{"formula": "CuFePb", "sg": "P4/nmm, tetragonal", "xc": "r2SCAN meta-GGA", "mean atomic volume [Å³/atom]": 16.9}
{"formula": "BaLuP2O8", "sg": "P-3m1, trigonal", "xc": "r2SCAN meta-GGA", "mean atomic volume [Å³/atom]": 15.6}
{"formula": "Pd5AuSb3", "sg": "P6_3/mcm, hexagonal", "case": "P = 2.5 GPa", "xc": "vdW-DF2", "mean atomic volume [Å³/atom]": 20.1}
{"formula": "SrPdGa", "sg": "P-62m, hexagonal", "xc": "MS0", "mean atomic volume [Å³/atom]": 22.1}
{"formula": "ordered In2S0.5Se1.5Te", "sg": "R3m, rhombohedral", "xc": "r²SCAN+D3(BJ)", "mean atomic volume [Å³/atom]": 26.7}
{"formula": "HfFe5B2", "sg": "Immm", "xc": "DFT (PBEsol)", "mean atomic volume [Å³/atom]": 10.7}
{"formula": "SrCl2 (strontium dichloride)", "sg": "P6_3/mmc, hexagonal", "xc": "r2SCAN meta-GGA", "mean atomic volume [Å³/atom]": 25.1, "observed": "SrCl2 (Fm-3m): volume = 28.30 Å³/atom (diffraction)"}
{"formula": "Pb2TiO4", "sg": "I4/mmm, tetragonal", "case": "P = 6 GPa", "xc": "TM", "mean atomic volume [Å³/atom]": 13.5}